Simulation summary

Formula & Space group & System & Functional & Result & lab value \\
\hline
Ni6Ge2Si & P-62m & - & GGA-PBEsol & density of states within about 0.2 eV of the Fermi level 0.319 states/eV per atom & - \\
rock-salt InN & - & - & BLYP & calculated band gap 0.00 eV & InN (wurtzite, P63mc): band gap = 0.7 eV (298 K, approximate) \\
K2TiRuC6 & Fm-3m & - & WC & formation energy 1.56 eV/atom & - \\
Zr2Ni2Sn & Cmmm & - & MACE-MPA-0 (machine-learned potential) & volume 17.7 Å³/atom & Zr2Ni2Sn (P4/mbm): volume = 17.05 Å³/atom (diffraction) \\
Sc3Hf2AlRh6 & Immm & - & GGA-PBEsol & density of states within about 0.4 eV of the Fermi level 0.585 states/eV per atom; highest zone-centre vibration of the computed cell 289.0 cm⁻¹ & - \\
γ-Si3N4 & - & - & r2SCAN meta-GGA & volume 8.3 Å³/atom & Si3N4 (P63/m): volume = 10.39 Å³/atom (200 K, diffraction) \\
HgP2 & Pna2_1 & +0.75% uniaxial strain along [001] & r2SCAN+D4+SOC & energy relative to the unstrained cell 0.280 meV/atom; uniaxial stress, positive in tension 0.534 GPa & - \\
Cu2ZnSnS4 & I-4 & -2.4% biaxial strain in the (001) plane & r2SCAN meta-GGA & lattice constant a 5.284 Å; lattice constant c 11.14 Å; density 4.691 g/cm³; mean distance to the nearest neighbour 2.308 Å; shortest distance from S to its first shell of neighbours 2.284 Å; longest distance from S to its first shell of neighbours 2.429 Å & unstrained Cu2ZnSnS4 (I-4): a = 5.419, c = 10.854 Å (powder, stoichiometric, cooled at 1 K/h); unstrained Cu2ZnSnS4 (kesterite, I-4): density = 4.6 g/cm³ (X-ray density from cell and atomic weights, approximate) \\